DFT results

With HSE06, we obtain for a (010) film of Ba3In2Bi4 (about 7 Å thick (on the ordered crystal's own axes), with Ga for the outermost In) a calculated E_gap of 0.6 eV.

Calculations on a Sn_Mg center in Au2Ga2MgSr (space group P-3m1, no. 164) (1/9 substitution) with r²SCAN yield a DOS near EF (about ±0.4 eV) of 0.362 states/eV per atom.

With EAM (force field), we obtain for FePd3Pt (space group Cm) a G_VRH of 63.75 GPa, a VRH-averaged elastic modulus E of 174.3 GPa, a highest Gamma-point phonon wavenumber of the calculated cell of 214.4 1/cm, a FePt4–FePd4 mixing energy (I4/m endmembers as reference) of 28.95 meV/atom, an isotropic Poisson ratio (VRH) of 0.367 and an isotropic aggregate VP of 4.737 km s⁻¹.

Calculations on a (1 1 0)-oriented surface of CrMo4V4 (space group I4/mmm, no. 139) (6.4 Å thin film) with HSE06 yield an E_vac − EF of 4.7 eV.

Calculations on Cd substituting for Li in LiLa2FeO6 (space group R-3) (1 in 4) with r²SCAN (remark: not the ground state) yield a length of lattice vector a of 5.526 Å, a cell parameter along the c axis of 13.22 Å, an average bond length at the dopant site (6 nearest neighbors) of 2.172 Å and a change in average atomic volume of 3.959 %.

Calculations on Si substituting for P (site 2 of 4) in InAl5P4Sb2 (space group P1) (1 in 12) with HSE06 (remark: doubtful: it includes the strain energy of another functional's geometry) yield a substitution energy E_sub of 1.9 eV.

Calculations on vanadium at the Si position in orthorhombic zinc silicon nitride (space group Pna21, no. 33) (1/8 substitution) with HSE06 yield a calculated largest gap near EF of 2.702 eV, a calculated highest occupied to lowest unoccupied eigenvalue gap of 2.702 eV, a M_tot per cell of 1 μ_B and a highest spin moment of any atom of 0.824 μ_B.

With r²SCAN, we obtain for a neutral C_i center in CrFeIr2 (space group Pmm2, no. 25) (cell size N_atoms = 32) (remark: doubtful) a largest displacement magnitude among host-lattice atoms of 0.195 Å.

Calculations on H substituting for N in δ′-NbN (space group P63/mmc) (1 in 18) with HSE06 yield a substitution energy E_sub of 3.2 eV.

With MEAM (force field), we obtain for a (3 1 1)-oriented surface of L12 Co3Ti (space group Pm-3m, no. 221) (5.3 Å thin film) a surface energy per unit area of 2.7 J/m^2.

Calculations on the (001) surface of Ti3Cu2O (space group P4132) (8.3 Å film) with PBEsol yield an E_vac − EF of 3.9 eV.

Calculations on a (11-20)-oriented surface of AlAu2MgZn (space group P3m1, no. 156) (6.7 Å thin film) with LDA (remark: doubtful: it includes the strain energy of another functional's geometry) yield a surface energy per unit area of 1.3 J/m^2.

With HSE06, we obtain for a Cl_O center in vanadium oxydifluoride (space group P21/c, no. 14) (1/8 substitution) a calculated highest occupied to lowest unoccupied eigenvalue gap of 3.176 eV, a M_tot per cell of 9 μ_B and a highest spin moment of any atom of 1.587 μ_B.

Calculations on MgO2V (space group I41/amd, no. 141) with r2SCAN+SOC yield a highest spin moment of any atom of 2.512 μ_B and a maximum absolute site-resolved orbital moment m_orb of 0.023 μ_B.

With PET-OMAD-S (machine-learned potential), we obtain for a neutral Cu_i center in monoclinic tungsten diphosphide (36-atom host supercell, P-rich regime) an E_form of 2.2 eV.

Calculations on AsSc4SeTe3 (space group Cm, no. 8) with PET-OMAD-S (machine-learned potential) yield a cell volume per atom of 25 Å³/atom.

Calculations on a two-dimensional (2D) nanosheet of gray arsenic (N = 4 layers) with GAM (remark: doubtful) yield an E_vac − EF of 4.1 eV. Experimentally, As (R-3m) has a work function of 4.72 eV (photoelectric).

With MACE-MPA-0 (machine-learned potential), we obtain for TaSn2 (space group P6222) a cell volume per atom of 21 Å³/atom. Experiment gives TaSn2 (Fddd) a volume of 22.04 Å³/atom (diffraction).

Calculations on a Hg_Al center (6-fold site) in mullite-type Al4Bi2O9 (1/8 substitution) with PBEsol (remark: doubtful) yield a M_tot per cell of 0.500 μ_B and a highest spin moment of any atom of 0.126 μ_B.

Calculations on Cd5SSe3Te2Zn (space group Pm, no. 6) with PBEsol yield a cell volume per atom of 29 Å³/atom.

Calculations on a (1 0 1)-oriented surface of AgCa2 (space group I4/mcm, no. 140) (12.2 Å thin film) with HSE06 (remark: doubtful) yield a DOS near EF (about ±0.2 eV) of 0.653 states/eV per atom.

Calculations on a neutral V_S center (site 4 of 4) in S4Se2TiZr2 (space group Cm, no. 8) (cell size N_atoms = 36) with r2SCAN+D3(BJ) (remark: doubtful) yield a M_tot per cell of 2 μ_B and a highest spin moment of any atom of 0.537 μ_B.

Calculations on As4MoNb2Ta (space group P1, no. 1) with PET-MAD-S 1.6 (machine-learned potential) yield a G_VRH of 92.08 GPa, a VRH-averaged elastic modulus E of 231.6 GPa, a highest Gamma-point phonon wavenumber of the calculated cell of 279.4 1/cm, a NbMoAs2–TaNbAs2 mixing energy (Pc endmembers as reference) of -1.796 meV/atom, an isotropic Poisson ratio (VRH) of 0.258 and an isotropic aggregate VP of 5.532 km s⁻¹.

Calculations on In8S3Se (space group Cm, no. 8) with r²SCAN yield a calculated E_gap of 0.0 eV.